According to DFT (PBE), Hf4SiZn (I422, tetragonal) (+1% uniaxial strain along [110]) has a lattice constant a of 6.641 Å, a lattice constant c of 5.241 Å, a density of 11.60 g/cm³, a mean distance to the nearest neighbour of 2.763 Å, a shortest distance from Zn to its first shell of neighbours of 2.620 Å and a longest distance from Zn to its first shell of neighbours of 2.841 Å.
According to DFT (PBE), BST50 (Amm2, orthorhombic) has a lattice constant a of 3.948 Å, a lattice constant b of 7.898 Å, a lattice constant c of 8.228 Å, a density of 5.394 g/cm³ and a mean distance to the nearest neighbour of 2.068 Å.
At the DFT (r2SCAN) level, cubic hafnium oxide (Fm-3m, cubic) shows a lattice constant a of 5.034 Å, a density of 10.96 g/cm³, a mean distance to the nearest neighbour of 2.180 Å and a shortest distance from Hf to another atom of 2.180 Å. Measurements on it find a = 5.1 Å (CaF2 type (C1)) and a density of 10.3 g/cm³ (fluorite, high-temperature phase).
According to DFT (PBEsol), CHf4N2 (Cmme, orthorhombic) has a lattice constant a of 6.389 Å, a lattice constant b of 9.093 Å, a lattice constant c of 6.388 Å, a density of 13.49 g/cm³, a mean distance to the nearest neighbour of 2.220 Å and a shortest distance from C to its first shell of neighbours of 2.256 Å.
According to DFT (r2SCAN), Al2HfO6Sr (P4/mmm, tetragonal) has a lattice constant a of 3.674 Å, a lattice constant c of 7.353 Å, a density of 6.959 g/cm³ and a mean distance to the nearest neighbour of 1.971 Å.
According to DFT (PBE), rutile TiO2 (P42/mnm) has a lattice constant a of 4.643 Å, a lattice constant c of 2.964 Å, a density of 4.151 g/cm³, a mean distance to the nearest neighbour of 1.958 Å, a shortest distance from O to its first shell of neighbours of 1.958 Å and a longest distance from O to its first shell of neighbours of 2.004 Å. In experiments on it, a = 4.593, c = 2.961 Å (rutile) and the density is 4.25 g/cm³ (rutile, synthetic).
At the PBE+U level, CoDy2O6Pt (P2_1/c, monoclinic) shows a lattice constant a of 5.316 Å, a lattice constant b of 5.773 Å, a lattice constant c of 9.329 Å and a β of the conventional cell of 124.6 °.
According to DFT (PBEsol), AsBiHf3PRu3 (P-6, hexagonal) (at 10 GPa) has a lattice constant a of 6.562 Å, a lattice constant c of 3.831 Å, a density of 13.41 g/cm³, a mean distance to the nearest neighbour of 2.513 Å, a shortest distance from P to its first shell of neighbours of 2.393 Å and a longest distance from P to its first shell of neighbours of 2.624 Å.
At the DFT (PBEsol) level, N2ScY (C2/m, monoclinic) (+2% biaxial strain in the (001) plane) shows a lattice constant a of 11.17 Å, a lattice constant b of 3.371 Å, a lattice constant c of 5.692 Å, a density of 5.101 g/cm³, a mean distance to the nearest neighbour of 2.278 Å and a shortest distance from N to its first shell of neighbours of 2.235 Å.
At the DFT (PBEsol) level, Ca2In (Pnma) (-2% biaxial strain in the (001) plane) shows a lattice constant a of 6.942 Å, a lattice constant b of 5.205 Å, a lattice constant c of 9.947 Å, a density of 3.603 g/cm³, a mean distance to the nearest neighbour of 3.241 Å and a shortest distance from Ca to its first shell of neighbours of 3.219 Å. When Ca2In (Pnma) is measured, a = 7.275, b = 5.371, c = 9.99 Å (diffraction, on the paper's own axes).
According to rVV10, SiC (P-6m2) has a lattice constant a of 3.303 Å, a lattice constant c of 14.75 Å, a density of 1.911 g/cm³, a mean distance to the nearest neighbour of 1.907 Å and a shortest distance from Si to another atom of 1.907 Å. In experiments on SiC (4-layer polytype, P63mc), the density is 3.21 g/cm³ (ceramic, sintered, mixed 4H/6H, powder with 0.6 wt% O).
At the DFT (PBE) level, CdHgSTe (R3m, rhombohedral) (-3% biaxial strain in the (0001) plane) shows a lattice constant a of 4.329 Å, a lattice constant c of 22.36 Å, a density of 6.487 g/cm³, a mean distance to the nearest neighbour of 2.625 Å, a shortest distance from S to its first shell of neighbours of 2.537 Å and a longest distance from S to its first shell of neighbours of 2.638 Å.
According to DFT (PBEsol), O4TaV (Cmmm, orthorhombic) (at 10 GPa) has a lattice constant a of 6.475 Å, a lattice constant b of 6.555 Å, a lattice constant c of 2.959 Å, a density of 7.824 g/cm³, a mean distance to the nearest neighbour of 1.955 Å and a shortest distance from Ta to its first shell of neighbours of 1.963 Å.
At the DFT (PBEsol) level, Be12V (I4/mmm) (-1% biaxial strain in the (001) plane) shows a lattice constant a of 7.147 Å, a lattice constant c of 4.161 Å, a density of 2.486 g/cm³, a mean distance to the nearest neighbour of 2.139 Å, a shortest distance from V to its first shell of neighbours of 2.492 Å and a longest distance from V to its first shell of neighbours of 2.732 Å. Experimentally, unstrained Be12V (I4/mmm) has a density of 2.39 g/cm³ (298 K). Experimentally, unstrained Be12V (I4/mmm) has a = 7.278, c = 4.212 Å.
At the DFT-LDA level, Pb3Sn (P3m1, trigonal) (at 1 GPa) shows a lattice constant a of 4.682 Å, a lattice constant c of 7.743 Å, a density of 8.363 g/cm³, a mean distance to the nearest neighbour of 2.866 Å, a shortest distance from Pb to its first shell of neighbours of 2.856 Å and a longest distance from Pb to its first shell of neighbours of 2.921 Å.
At the DFT (PBE) level, willemite-II silicon nitride (I-43d, cubic) shows a lattice constant a of 6.489 Å, a density of 3.409 g/cm³, a mean distance to the nearest neighbour of 1.756 Å and a shortest distance from Si to another atom of 1.756 Å. In the lab, Si3N4 (amorphous) shows a density of 3.1 g/cm³ (298 K).
According to DFT (PBEsol), chalcopyrite CuGaSe2 (I-42d) (-0.5% uniaxial strain along [001]) has a lattice constant a of 5.579 Å, a lattice constant c of 11.02 Å, a density of 5.637 g/cm³, a mean distance to the nearest neighbour of 2.393 Å, a shortest distance from Ga to its first shell of neighbours of 2.432 Å and a longest distance from Ga to its first shell of neighbours of 2.432 Å. In experiments on unstrained CuGaSe2 (chalcopyrite, I-42d), a = 5.61 Å (300 K) and the density is 5.56 g/cm³.
According to DFT (PBEsol), Ga2In2P3Sb (Amm2, orthorhombic) (+3% biaxial strain in the (010) plane) has a lattice constant a of 4.208 Å, a lattice constant b of 8.119 Å, a lattice constant c of 12.07 Å, a density of 4.701 g/cm³, a mean distance to the nearest neighbour of 2.493 Å and a shortest distance from P to its first shell of neighbours of 2.412 Å.
According to DFT (PBE), HfO6Pb2Sn (R3m, rhombohedral) has a lattice constant a of 5.862 Å, a lattice constant c of 14.57 Å, a density of 9.276 g/cm³, a mean distance to the nearest neighbour of 2.138 Å, a shortest distance from O to its first shell of neighbours of 2.039 Å and a longest distance from O to its first shell of neighbours of 2.141 Å.
At the DFT (PBEsol) level, B20 manganese monosilicide shows a lattice constant a of 4.472 Å, a density of 6.168 g/cm³ and a mean distance to the nearest neighbour of 2.260 Å. Experiment gives it a = 4.556 Å (B20 cubic, 300 K) and a density of 5.9 g/cm³ (cubic).
At the DFT (PBE) level, hexagonal lanthanum oxide (P-3m1, trigonal) shows a lattice constant a of 3.938 Å, a lattice constant c of 6.182 Å, a density of 6.517 g/cm³, a mean distance to the nearest neighbour of 2.443 Å, a shortest distance from La to its first shell of neighbours of 2.368 Å and a longest distance from La to its first shell of neighbours of 2.740 Å. Experiment gives it a = 3.94, c = 6.14 Å (D5_2 type) and a density of 6.51 g/cm³ (approximate).
At the DFT (PBE) level, CuPb3Zr5 (P6_3/mcm, hexagonal) shows a lattice constant a of 8.784 Å, a lattice constant c of 5.956 Å, a density of 9.524 g/cm³, a mean distance to the nearest neighbour of 2.866 Å, a shortest distance from Pb to its first shell of neighbours of 2.998 Å and a longest distance from Pb to its first shell of neighbours of 3.710 Å.
At the DFT (r2SCAN) level, O3Sn2Zn (Cmm2, orthorhombic) shows a lattice constant a of 5.407 Å, a lattice constant b of 16.23 Å, a lattice constant c of 4.829 Å, a density of 5.499 g/cm³ and a mean distance to the nearest neighbour of 2.071 Å.
At the DFT (PBE) level, Co4ErIn6 (I-42m, tetragonal) shows a lattice constant a of 6.698 Å and a lattice constant c of 9.631 Å.
According to DFT (PBEsol), AlBN2 (R3m, rhombohedral) (at 10 GPa) has a lattice constant a of 2.808 Å, a lattice constant c of 13.88 Å, a density of 3.459 g/cm³, a mean distance to the nearest neighbour of 1.625 Å, a shortest distance from N to its first shell of neighbours of 1.507 Å and a longest distance from N to its first shell of neighbours of 1.858 Å.
At the DFT (PBE) level, TiSiO4 (Cmmm) (+1.5% biaxial strain in the (010) plane) shows a lattice constant a of 6.389 Å, a lattice constant b of 6.343 Å, a lattice constant c of 2.844 Å, a density of 4.032 g/cm³, a mean distance to the nearest neighbour of 1.862 Å and a shortest distance from Ti to its first shell of neighbours of 1.948 Å.
At the DFT (PBEsol) level, CoFeNiPt (Pmmm, orthorhombic) (-1.6% biaxial strain in the (010) plane) shows a lattice constant a of 3.526 Å, a lattice constant b of 3.676 Å, a lattice constant c of 3.626 Å, a density of 13.02 g/cm³, a mean distance to the nearest neighbour of 2.529 Å and a shortest distance from Co to its first shell of neighbours of 2.529 Å.
At the DFT (PBE) level, Cu2InO4Sc (P-31m, trigonal) (-1.5% uniaxial strain along [0001]) shows a lattice constant a of 5.766 Å, a lattice constant c of 11.41 Å, a density of 5.321 g/cm³, a mean distance to the nearest neighbour of 1.917 Å, a shortest distance from O to its first shell of neighbours of 1.829 Å and a longest distance from O to its first shell of neighbours of 1.835 Å.
According to DFT (PBE), GePdPt3Si3 (Pm, monoclinic) (+0.8% biaxial strain in the (001) plane) has a lattice constant a of 5.726 Å, a lattice constant b of 3.668 Å, a lattice constant c of 6.020 Å, a density of 11.15 g/cm³, a mean distance to the nearest neighbour of 2.457 Å and a shortest distance from Si to its first shell of neighbours of 2.427 Å.
According to DFT (PBEsol), C4PbSi3 (Amm2, orthorhombic) (Pm order) has a lattice constant a of 3.233 Å, a lattice constant b of 6.505 Å, a lattice constant c of 9.185 Å, a density of 5.836 g/cm³ and a mean distance to the nearest neighbour of 1.927 Å.
According to DFT (PBE), F10HfSn3 (Pmmm, orthorhombic) has a lattice constant a of 3.774 Å, a lattice constant b of 6.880 Å, a lattice constant c of 7.559 Å, a density of 6.130 g/cm³, a mean distance to the nearest neighbour of 2.332 Å and a shortest distance from Hf to its first shell of neighbours of 2.069 Å.
At the DFT (PBEsol) level, WC-type niobium nitride (+1.5% biaxial strain in the (0001) plane) shows a lattice constant a of 2.978 Å, a lattice constant c of 2.840 Å, a density of 8.140 g/cm³, a mean distance to the nearest neighbour of 2.230 Å, a shortest distance from Nb to its first shell of neighbours of 2.230 Å and a longest distance from Nb to its first shell of neighbours of 2.230 Å. Measurements on unstrained NbN (NaCl type, Fm-3m) find a density of 8.4 g/cm³. Measurements on unstrained NbN (WC type, P-6m2) find a = 2.95 Å (Nb-rich limit of homogeneity range).